First-principles data

Task: estimate the MACE-MPA-0 (machine-learned potential) result for AgCuNb [P63/mmc].
Answer: volume 15.6 Å³/atom

Task: estimate the PBEsol+D3 result for wurtzite CdS (+1.5% biaxial strain in the (0001) plane).
Answer: volume 24.5 Å³/atom
When unstrained CdS (P63mc) is measured, the volume is 25.12 Å³/atom (diffraction).

Q: What does DFT-HSE06 give for PdMoTa4 [P4/mmm]?
A: The density of states within about 0.2 eV of the Fermi level is 0.732 states/eV per atom.

Task: estimate the SCAN+rVV10 result for SbInS3 [R3c].
Answer: volume 24.4 Å³/atom

Q: What does PET-OMAD-S (machine-learned potential) give for AlGa2BAs4 [R3m]?
A: The lowest optical phonon at the zone centre (negative if imaginary) is 50.50 cm⁻¹.

Task: estimate the rMS-RPBEl result for SnIn [P4/mmm] (at 4 GPa).
Answer: density of states within about 0.2 eV of the Fermi level 0.476 states/eV per atom and mean Fermi velocity 12.60 10⁵ m/s

Q: What does DFT-HSE06 give for Rb2AgAuTe2 [P-6m2]?
A: The calculated smallest direct gap is 0.187 eV.

Q: What does DFT-r2SCAN give for Ni2RhTa [I4/mmm]?
A: The formation energy is -0.40 eV/atom.

Q: What does DFT-r2SCAN give for Cd7MgSSe7 [P3m1] (-0.5% biaxial strain in the (0001) plane)?
A: The lowest optical phonon at the zone centre (negative if imaginary) is 17.45 cm⁻¹.

Q: What does DFT-PBEsol give for Sc2GeSe [R-3m] (+2.25% shear strain between [0001] and [1-100])?
A: The lowest optical phonon at the zone centre (negative if imaginary) is 149.3 cm⁻¹.

Task: estimate the mBEEF result for PtLi2K2O4 [C2/m].
Answer: formation energy -1.55 eV/atom

Q: What does DFT-HSE06 give for CaSn3Se4 [Pm-3m] (remark: doubtful: it includes the strain energy of another functional's geometry)?
A: The energy of mixing from SnSe and CaSe in the Fm-3m structure is 54.38 meV/atom.

Task: estimate the DFT-PBEsol result for Ni2Nb [Immm].
Answer: lowest optical phonon at the zone centre (negative if imaginary) 169.6 cm⁻¹

Q: What does HSE12s give for orthorhombic SiSe2?
A: The calculated band gap is 2.64 eV.
Experimentally, SiSe2 (phase not stated) has a band gap of 2.4 eV.

Task: estimate the DFT-r2SCAN result for Sn2Si3C4Ge [P3m1] (remark: without LO-TO splitting).
Answer: highest zone-center phonon frequency 819 cm-1

Q: What does DFT-PBEsol give for Nb2TaMo3 [Cmm2]?
A: The density of states within about 0.2 eV of the Fermi level is 0.703 states/eV per atom, the shear modulus (Hill average) is 79.09 GPa, the Young's modulus (Hill average) is 212.9 GPa, the Drude plasma energy (mean over directions) is 7.062 eV, the resistivity times mean free path, ρλ (mean over directions) is 7.353 10⁻¹⁶ Ω m² and the Poisson's ratio (Hill average) is 0.346.

Q: What does HSE06+D3 give for VAsO5 [P4/nmm]?
A: The calculated smallest direct gap is 3.761 eV.

Task: estimate the DFT-HSE06 result for Nb4AlSnC2 [P-6m2].
Answer: calculated band gap 0.00 eV

Q: What does DFT-r2SCAN give for GaCuCl4 [I-4] (-1% biaxial strain in the (001) plane)?
A: The volume is 24.9 Å³/atom.
Experimentally, unstrained GaCuCl4 (P-42c) has a volume of 24.90 Å³/atom (288 K, diffraction).

Task: estimate the OFR2 result for SnLiCa [I4/mmm].
Answer: volume 25.3 Å³/atom

Q: What does DFT-r2SCAN give for Pb2SnS2I2 [C2/m]?
A: The mean distance from Pb to its 3 nearest neighbours is 2.873 Å and the mean distance from Sn to its 3 nearest neighbours is 2.916 Å.

Q: What does DFT-HSE06 give for SnTaSe2 [P-6m2] (-2.25% uniaxial strain along [1-100], other dimensions held) (remark: without LO-TO splitting)?
A: The highest zone-center phonon frequency is 295 cm-1.

Q: What does DD-r2SCANH give for InAgSiSe4 [I-4]?
A: The calculated smallest direct gap is 2.606 eV.

Task: estimate the DFT-HSE06 result for wurtzite AlP (+0.8% biaxial strain in the (0001) plane).
Answer: calculated band gap 2.67 eV
Experiment gives unstrained AlP (F-43m) a band gap of 2.45 eV (300 K, indirect).